First-principles data

Within PBE0@PBE, a freestanding sheet of lead(II) iodide (PbI₂) (under an in-plane biaxial strain of +1%) is found to have a theoretical minimum vertical band gap of 4.278 eV.

InAuS₃ [C2/c] (+1.2% biaxial strain parallel to (100)) was studied in HSE06@PBE, where its theoretical minimum vertical band gap equals 1.395 eV.

BST50 (BaSrTi₂O₆) [Fm-3m] was studied in HSE03, where its theoretical minimum vertical band gap equals 2.902 eV. When BaSrTi2O6 (alloy, Pm-3m) is measured, the smallest direct gap is 3.96 eV (film, optical transmittance).

Li₂TaNbO₆ [R3] was studied in DFT (PBEsol), where its theoretical minimum vertical band gap equals 3.493 eV.

strontium hafnate (SrHfO₃) [Cmcm] was studied in DFT (PBEsol), where its theoretical minimum vertical band gap equals 3.984 eV. As measured, SrHfO3 (Pnma) has a band gap of 6.1 eV (film, spectroscopic ellipsometry).

KNaGeF₆ [F-43m] (-1.5% biaxial strain parallel to (001)) was studied in DFT (PBEsol), where its theoretical minimum vertical band gap equals 6.029 eV.

Within SCAN, NaNbO₂ [P6₃/mmc] is found to have a theoretical minimum vertical band gap of 1.743 eV.

Within SCAN, WMoO₆ [P4mm] (-0.5% biaxial strain parallel to (001)) is found to have a theoretical minimum vertical band gap of 0.443 eV.

Within GW (G₀W₀@PBE), AlInGa2O6 [P-3m1] is found to have a theoretical minimum vertical band gap of 3.876 eV.

Within DFT (PBEsol), Ga₂Al₃NP₄ [Cm] (-1.5% biaxial strain parallel to (100)) is found to have a theoretical minimum vertical band gap of 1.042 eV.

Mg2SnSiO6 [Cm] was studied in HSE06@PBE, where its theoretical minimum vertical band gap equals 4.089 eV.

Sc₄C₃ [R-3m] was studied in HSE06 hybrid DFT (remark: doubtful: the step to a band edge, which was taken from another method's bands, may not hold here), where its theoretical minimum vertical band gap equals 0.865 eV.

Within GW (G₀W₀@PBE), HfGeO4 [I-4m2] is found to have a theoretical minimum vertical band gap of 4.785 eV.

Within GW (G₀W₀@PBEsol), KLaHf₂O₆ [Amm2] is found to have a theoretical minimum vertical band gap of 5.913 eV.

Within GW (G₀W₀@PBE), YScInN₃ [Imm2] is found to have a theoretical minimum vertical band gap of 2.400 eV.

PtP₂SnSe₆ [C2] was studied in GW (G₀W₀@PBE), where its theoretical minimum vertical band gap equals 1.311 eV.